formula	symmetry	system	functional	remark	result	measured
Au<sub>3</sub>Cu	Pmmn	-	HISS	-	N(E) within ~0.2 eV of E<sub>F</sub> 0.246 states/eV per atom	-
CoPd<sub>5</sub>Pt<sub>2</sub>	I4/mmm	NSP calculation	DFT-r2SCAN	-	computed E<sub>gap</sub> 0.00 eV	-
IrPd2	I4/mmm	at 12 GPa	vdW-DF	-	computed E<sub>gap</sub> 0.00 eV	-
MoSe<sub>4</sub>Sr	I4<sub>1</sub>/amd	-	optB88-vdW	-	electron effective mass m* 0.46 m_0	-
AsCdPSn	Ama2	C2 atomic arrangement with 58% mixed pairs	DFT-HSE06	doubtful: it includes the strain energy of another functional's geometry	enthalpy of formation -0.15 eV/atom	-
GaNb<sub>2</sub>	I4/mmm	-	DFT-r2SCAN	-	enthalpy of formation -0.24 eV/atom	-
Al<sub>2</sub>Co<sub>3</sub>Cu<sub>3</sub>Ni<sub>2</sub>	Pm	-	MACE-MPA-0 (machine-learned potential)	-	lowest zone-center optical phonon frequency (negative if imaginary) 79.34 cm^-1	-
Ga2Se2Te	I41md	-1.5% biaxial strain in the (001) plane	DFT-PBEsol	-	orientationally averaged effective hole mass (harmonic average) 0.349 m_0; strain energy E<sub>s</sub> 2.753 meV per atom; ⟨σ<sub>∥</sub>⟩ (tension positive) -0.978 GPa	-
In<sub>6</sub>LaNi<sub>3</sub>Pt	Amm2	-	SevenNet-0 (machine-learned potential)	-	G<sub>H</sub> 17.66 GPa; Young's modulus (Voigt–Reuss–Hill average) 49.80 GPa; Hill-averaged Poisson ratio 0.410; longitudinal wave speed c<sub>L</sub> in a polycrystal 3.558 km s⁻¹; transverse elastic wave velocity in the polycrystal 1.391 km s⁻¹; elastic-constant Debye temperature T<sub>D</sub> 173.4 K	-
PtSe<sub>3</sub>TeZr	Pm	-	r2SCAN+rVV10	-	volume 24.4 Å^3/atom	-
NbSi<sub>4</sub>Ti<sub>2</sub>V	Pmmm	biaxial ε<sub>∥</sub> = -3%, (010) plane	DFT-PBEsol	-	N(E) within ~0.2 eV of E<sub>F</sub> 0.475 states/eV per atom; strain energy E<sub>s</sub> 30.34 meV per atom; ⟨σ<sub>∥</sub>⟩ (tension positive) -12.43 GPa	-
B<sub>2</sub>Ir<sub>3</sub>U	P6/mmm	+1% [0001] uniaxial strain	PET-OMat-S (machine-learned potential)	-	volume 13.7 Å^3/atom	unstrained B2Ir3U (P6/mmm): volume 13.24 Å³/atom (diffraction)
Co<sub>4</sub>Si	I4/m	spin spiral, turn angle 120°	DFT (LDA)	-	magnetic moment 0.00 μ_B/atom	-
BeCd<sub>5</sub>Te<sub>6</sub>	P3m1	biaxial ε<sub>∥</sub> = -2.4%, (11-20) plane	TPSS	-	computed minimum direct band gap 1.109 eV	-
Fe3CoAl4	P4/mmm	at 2 GPa	EAM (force field)	-	volume 13.0 Å^3/atom	-
NNbSn<sub>3</sub>	Pm-3m	-	MS0	-	volume 19.0 Å^3/atom	-